Calculated properties

1. hexagonal Cd1 S2 Zn1 (space group P6<sub>3</sub>mc, hexagonal), at the lattice parameters of HgZnS<sub>2</sub>: HSE06@PBE theoretical band gap 2.4 eV
2. ZrHfCN (space group P4/mmm), on the lattice of TiHfCN: DFT-PBEsol theoretical band gap 0.0 eV
3. cubic Cd1 O1 (space group Fm-3m, cubic), at 2 GPa: DFT-r2SCAN (remark: doubtful: so small a gap may close between the k-points) theoretical band gap 0.1 eV; vs lab value: Cd1 O1 (Fm-3m) at ambient pressure: optical gap 2.5 eV (direct)
4. trigonal Ba1 Ga1 H1 Sn1 (space group P3m1, trigonal): DFT-PBEsol (remark: doubtful) theoretical band gap 0.3 eV
5. fluorite-type AuIn<sub>2</sub>, (001) biaxial strain, ε = -2%: PBEsol+D3(BJ) theoretical band gap 0.0 eV; vs lab value: unstrained AuIn2 (Fm-3m): band gap 0 eV (a metal, no gap)
6. GaAl3N4 (space group P3m1): PW91 theoretical band gap 3.4 eV; vs lab value: Al0.75Ga0.25N (alloy, wurtzite, P63mc): band gap 5.25 eV (film, 300 K, deep-UV photoluminescence)
7. hexagonal B1 In1 Ti2 (space group P6<sub>3</sub>/mmc, hexagonal), at the lattice parameters of Ti<sub>2</sub>InC: PW91 theoretical band gap 0.0 eV
8. B1 CaSe, at 3 GPa: DFT-HSE06 theoretical band gap 2.9 eV; vs lab value: CaSe (NaCl type, Fm-3m) at ambient pressure: band gap 3.85 eV (single crystal, 2 K, indirect, X conduction band to Γ valence band)
9. TiSi2C3 (space group I-4m2), +2% biaxial strain in the (001) plane: GLLB-SC theoretical band gap 1.8 eV
10. trigonal Mg2 N2 Sr1 (space group P-3m1, trigonal), (0001) biaxial strain, ε = -0.8%: HSE06+D3(BJ) theoretical band gap 3.0 eV
11. half-Heusler ScAuSn (space group F-43m, cubic): DFT (LDA) theoretical band gap 0.2 eV
12. GeSi3 (space group P-4m2): GW (G₀W₀@LDA) theoretical band gap 0.8 eV